[GGA-PBE] alpha-quartz GeO2 (P3221, No. 154), (0001) slab, 7.7 Å thick: specific surface energy = 0.82 J/m²
[GGA-PBEsol] ZrLi2F6 (P-31m, No. 162), (10-10) slab, 8.6 Å thick: VBM depth below vacuum = 8.80 eV
[GGA-PBE] CsCl-type AgF: volume per atom = 13.9 Å3/atom [observed: AgF (Fm-3m): volume = 14.89 Å³/atom (diffraction)]
[GGA-PBE] Pb3Sn3Ge6Si8 (Pm, No. 6): volume per atom = 26.7 Å3/atom
[r2SCAN0] trirutile-type Bi2MgO6, (100) slab, 7.3 Å thick: CBM depth below vacuum = 6.59 eV
[GGA-PBEsol] MgSrO4 (P21/c, No. 14): average distance from Sr to its 6 nearest neighbors = 2.522 Å
[WC] ordered NiGa0.5Al0.5 (Fm-3m, No. 225), (110) slab, 4.1 Å thick (remark: doubtful: it includes the strain energy of another functional's geometry): specific surface energy = 1.74 J/m²
[r²SCAN] ordered Sn0.5Si0.5O2 (Cmmm, No. 65), (010) slab, 9.7 Å thick: calculated lowest direct band-gap energy E_dir = 2.024 eV
[LDA] Ge2S2TeSe, sheet: unit-cell edge length a = 3.545 Å, average nearest-neighbour interatomic distance = 2.455 Å, thickness between the outermost atoms = 3.273 Å, average distance from Se to its 3 nearest neighbors = 2.507 Å, average distance from Te to its 3 nearest neighbors = 2.802 Å
[GGA-PBEsol] Mo2WTaSi8 (Pmmm, No. 47), neutral tantalum antisite on the silicon site (TaSi) (next to 4 Mo, 5 Si and 1 Ta), 24-atom cell, chemical potentials of the pure elements: E_form = 2.56 eV
[GGA-PBE] beta-Ge3N4 (P63/m, No. 176), (0001) slab, 4.6 Å thick: CBM depth below vacuum = 5.67 eV
[rVV10] WTi3C4 (R-3m), Ta substituting for Ti (site 2 of 2), 1 in 12 (remark: doubtful: it includes the strain energy of another functional's geometry): ΔE_sub = 0.31 eV
[GGA-PBEsol] Au (Fm-3m): DOS within ~0.4 eV of EF = 0.320 states/eV per atom, isotropic shear modulus μ (Hill approximation) = 24.53 GPa, E_VRH = 70.32 GPa, elastic constant C11 = 194.1 GPa, elastic constant C12 = 167.0 GPa, elastic constant C44 = 36.45 GPa [observed: shear modulus = 27.6 GPa, Young's modulus = 80 GPa, C11 = 196 GPa (single crystal), C12 = 163.1 GPa (fcc, 300 K), C44 = 42 GPa (fcc, 298 K)]
[GGA-PBEsol] Ga3AlP3As (Cm), (010) surface, 9.8 Å film: CBM depth below vacuum = 4.34 eV
[GGA-PBE] ordered Mg0.75Zn0.25O (Cmmm, No. 65), neutral zinc vacancy (VZn), 32 atoms per supercell: total magnetic moment per cell = 1.998 μ_B, maximum atom-resolved spin moment = 0.219 μ_B
[GGA-PBEsol] Pt3NiAl4 (R3): unit-cell edge length a = 6.807 Å, unit-cell edge length c = 8.312 Å
[GGA-PBEsol] TiZrSnS6, sheet: VBM depth below vacuum = 6.34 eV
[GFN1-xTB (tight binding)] SnCSi22 (Amm2, No. 38): volume per atom = 21.1 Å3/atom
[GGA-PBE] ordered Hf0.5Ti0.5O2 (I-4m2, No. 119), (100) slab, 3.9 Å thick (remark: doubtful: it includes the strain energy of another functional's geometry): specific surface energy = 0.61 J/m²
[HSE06@PBE] cubic BP: calculated lowest direct band-gap energy E_dir = 4.321 eV [observed: BP (F-43m): smallest direct gap = 4.25 eV (film, photo- and electroreflectance)]
[GGA-PBEsol] Sc2YLaO6 (Cm, No. 8), (010) slab, 6.9 Å thick: average nearest-neighbour interatomic distance = 2.042 Å, height difference between the highest and lowest nuclei in the film = 5.623 Å, shortest interatomic distance = 1.886 Å
[GGA-PBEsol] NiCoMn2 (P4/mmm, No. 123): E_form = 0.04 eV per atom
[AM05] TaNbC2 (Pmma), neutral Nb-on-Ta antisite, 32-atom cell, from the pure elements (remark: doubtful: it includes the strain energy of another functional's geometry): E_form = 0.11 eV
[GGA-PBEsol] PdCd3 (Pm-3m): E_form = -0.23 eV per atom